Computed values

[PBEsol] Li3P (space group Pm-3n) (remark: doubtful): volume per atom = 13.1 Å3/atom [measured: Li3P (P63/mmc): volume = 14.63 Å³/atom (167 K, diffraction)]
[GW (G₀W₀@PBE)] Ba2H3Br (space group P-3m1): theoretical smallest valence-to-conduction band gap at the same k-point = 3.831 eV
[r2SCAN] Sn6STe5 (space group P-3m1), P = 2 GPa: frequency of the lowest Γ-point optical mode (negative values denote imaginary frequencies) = -50.30 cm^-1
[optB86b-vdW] Cu3PTe4 (space group P-43m): mean density of states in a window of roughly ±0.2 eV centred on E_F = 0.422 states/eV per atom
[PET-OMat-S+D3(BJ) (machine-learned potential)] Li3SbSe3S (space group Cm): polycrystalline shear wave velocity = 1.774 km s⁻¹, Debye temperature (elastic) = 207.8 K
[r2SCAN+D3(BJ)] WCl6 (space group R-3): volume per atom = 25.6 Å3/atom [measured: volume = 25.50 Å³/atom (diffraction)]
[HSE06] CaRhGeSi2 (space group I4mm): theoretical energy band gap = 0.00 eV
[PET-MAD-S 1.6 (machine-learned potential)] YScCSe (space group P-3m1) (remark: without LO-TO splitting): highest optical phonon frequency at Γ = 551 cm^-1
[PET-OMat-S (machine-learned potential)] Cs2Na3LiAs2 (space group Pm): bulk elastic modulus = 13 GPa
[HSE06] Ba2ZrFeO6 (space group Fm-3m): volume per atom = 13.4 Å3/atom
[HSE06] TiWC2 (space group R3m) (remark: without LO-TO splitting): highest optical phonon frequency at Γ = 779 cm^-1
[PET-OMat-S (machine-learned potential)] HfRu2Ga (space group P4/mmm): volume per atom = 15.4 Å3/atom
[HSE06] BaCdCu (space group P-6m2): ΔH_f = -0.14 eV atom⁻¹
[r2SCAN+D3(BJ)-ATM] Na3H2F (space group I4/mmm): ε(0) = 6.6
[HSE06] In3GaP2As2 (space group Amm2), +3.38% shear deformation between [100] and [010]: mean NN distance = 2.503 Å, shortest P–neighbor distance in the first coordination shell = 2.467 Å, first-shell P bond distance (max.) = 2.588 Å
[LDA] Rb3TaSeTe3 (space group R3m), on the lattice of K3TaSeTe3: theoretical energy band gap = 1.23 eV
[HSE06] Li2TlPO4 (space group I-42m), uniaxially strained by -1.5% along [100], zero transverse strain: theoretical smallest valence-to-conduction band gap at the same k-point = 4.506 eV, energy relative to the unstrained structure = 0.811 meV atom⁻¹, uniaxial stress σ (positive in tension) = -1.410 GPa
[PBEsol] AuAg (space group C2/m): theoretical energy band gap = 0.00 eV
[PBEsol] HgSb2Se2Cl2 (space group C2/m), +1.6% equibiaxial strain in (001): frequency of the lowest Γ-point optical mode (negative values denote imaginary frequencies) = 18.30 cm^-1
[r2SCAN] Nb3Mo2Ru (space group P4/mmm), on the lattice of V3Mo2Ru: mean density of states in a window of roughly ±0.2 eV centred on E_F = 0.546 states/eV per atom, isotropically averaged Drude plasma energy = 6.918 eV, intraband plasma frequency ω_p (E ∥ ab) = 7.382 eV, free-carrier plasma energy in the c direction = 5.881 eV, direction-averaged ρλ = 7.728 10⁻¹⁶ Ω m², in-plane ρλ product = 6.933 10⁻¹⁶ Ω m²
[DD-r2SCANH] ZnTlAlS3Te (space group P1): theoretical energy band gap = 2.02 eV
[HSE06] Hf4C2SbTe (space group P-6m2) (remark: doubtful: it includes the strain energy of another functional's geometry): ΔH_f = -0.91 eV atom⁻¹
[SG4] Hf4Te3Se (space group C2): frequency of the lowest Γ-point optical mode (negative values denote imaginary frequencies) = 74.23 cm^-1
[HSE06+BSE] HfSnGe2O8 (space group Cm): refractive index at 589 nm including excitonic effects = 1.993
[PBEsol] Al6AsSb5 (space group Pmm2): electron band mass = 0.18 m_0
[HSE06] LaY5Sc2O12 (space group P1): frequency of the highest optical mode at Γ in the computed cell = 630.7 cm^-1, excess enthalpy over a mechanical mixture of R-3 Y3ScO6 and R-3 La3ScO6 = 8.384 meV atom⁻¹
[MACE-MPA-0 (machine-learned potential)] Hg3Ga3Sb2AsTe3 (space group Cm): ΔH_f = -0.17 eV atom⁻¹
[MACE-MPA-0 (machine-learned potential)] tetragonal Cu3AsS4: ΔH_f = -0.21 eV atom⁻¹ [measured: Cu3AsS4 (enargite, Pmn21): formation enthalpy = -179 kJ/mol (298.15 K)]
[r2SCAN] FePt (space group P4/nmm) (remark: doubtful: it relaxed to a cell whose proportions differ from the given one's by over 8%): ΔH_f = -0.22 eV atom⁻¹ [measured: FePt (P4/mmm): formation enthalpy = -45.9 kJ/mol (give or take 0.02)]
[r2SCAN] La5YAu4Ag2 (space group I4mm): mean density of states in a window of roughly ±0.4 eV centred on E_F = 0.844 states/eV per atom
[HSEsol] Sc2C (space group R-3m), at the lattice parameters of Y2C: mean density of states in a window of roughly ±0.2 eV centred on E_F = 0.738 states/eV per atom, average v_F = 2.857 10⁵ m/s
[MACE-MPA-0 (machine-learned potential)] In2Se (space group P-3m1), -1.5% equibiaxial strain in (11-20): frequency of the lowest Γ-point optical mode (negative values denote imaginary frequencies) = 64.69 cm^-1